{"compound": "Ni6Zn8Ga(0001) surface", "space_group": "R-3, No. 148", "system": "film 9.7 angstroms in thickness", "method": "HSE12s", "vacuum work function [eV]": 3.98}
{"compound": "Ti2Fe3Pt4", "space_group": "C2/m", "system": "(001) surface, 7.7 Å film", "method": "PBEsol+SOC", "γ_surf [J/m2]": 2.59}
{"compound": "MgScRhPd", "space_group": "F-43m, No. 216", "method": "r2SCAN+SOC", "volume [Å³/atom]": 16.1}
{"compound": "Ta4NbMo3", "space_group": "Pmmm, No. 47", "method": "DFT-HSE06", "mean density of states in a window of roughly ±0.4 eV centred on E_F [states/eV per atom]": 0.805}
{"compound": "ordered WS1.5Te0.5", "space_group": "Cm, No. 8", "system": "two-dimensional crystal, 2 monolayers", "method": "optB86b-vdW", "remark": "doubtful", "electron affinity [eV]": 5.31}
{"compound": "rock-salt cadmium oxide", "method": "PET-OMat-S (machine-learned potential)", "volume [Å³/atom]": 13.7, "experimental value": "volume = 12.94 Å³/atom (diffraction)"}
{"compound": "BeSiSb2(110) surface", "space_group": "I-42d, No. 122", "system": "film 6.1 angstroms in thickness", "method": "DFT-r2SCAN", "nearest-neighbor distance averaged over all atoms [Å]": 2.469, "separation of the film's two opposite outermost atomic planes [Å]": 4.700, "shortest interatomic distance [Å]": 2.420}
{"compound": "Ti3Fe4Ga", "space_group": "P4/mmm, No. 123", "system": "neutral Vac_Fe (8-fold site), supercell size: 32 atoms, reference: pure elements", "method": "SOGGA11", "remark": "doubtful: it includes the strain energy of another functional's geometry", "E_f [eV]": 0.32}
{"compound": "W3Pt", "space_group": "Pm-3n", "method": "TPSS", "computed E_g [eV]": 0.00}
{"compound": "Ta7Ni6(10-11) surface", "space_group": "R-3m, No. 166", "system": "film 12.5 angstroms in thickness", "method": "MACE-MPA-0 (machine-learned potential)", "γ_surf [J/m2]": 2.69}
{"compound": "CuAlF6", "space_group": "R-3, No. 148", "method": "DFT-HSE06", "max. atomic spin moment m_s [μB]": 1.275}
{"compound": "Ta3VW4", "space_group": "P4/mmm", "system": "(110) surface, 6.7 Å film", "method": "DFT-r2SCAN", "nearest-neighbor distance averaged over all atoms [Å]": 2.701, "separation of the film's two opposite outermost atomic planes [Å]": 4.513, "shortest interatomic distance [Å]": 2.589}
{"compound": "CaZn2GaAl(100) surface", "space_group": "I-4m2, No. 119", "system": "film 6.1 angstroms in thickness", "method": "EV93", "vacuum work function [eV]": 3.34}
{"compound": "Pd5Ag3", "space_group": "Cmmm, No. 65", "method": "DFT-PBEsol", "mean density of states in a window of roughly ±0.4 eV centred on E_F [states/eV per atom]": 0.882, "G_VRH [GPa]": 51.70, "isotropic Young's modulus in the Voigt–Reuss–Hill (VRH) scheme [GPa]": 140.7, "ν_H": 0.361, "polycrystalline longitudinal sound velocity [km/s]": 4.515, "transverse sound velocity v_t of the polycrystalline aggregate [km/s]": 2.107}
{"compound": "CaNi2", "space_group": "P63/mmc", "system": "(10-10) surface, 13.0 Å film", "method": "DFT-PBEsol", "mean density of states in a window of roughly ±0.2 eV centred on E_F [states/eV per atom]": 1.113}
{"compound": "Co2AgAl2", "space_group": "R3m, No. 160", "system": "neutral Vac_Co (next to 6 Al and 6 Co), supercell size: 35 atoms, reference: pure elements", "method": "DFT-r2SCAN", "E_f [eV]": 1.23}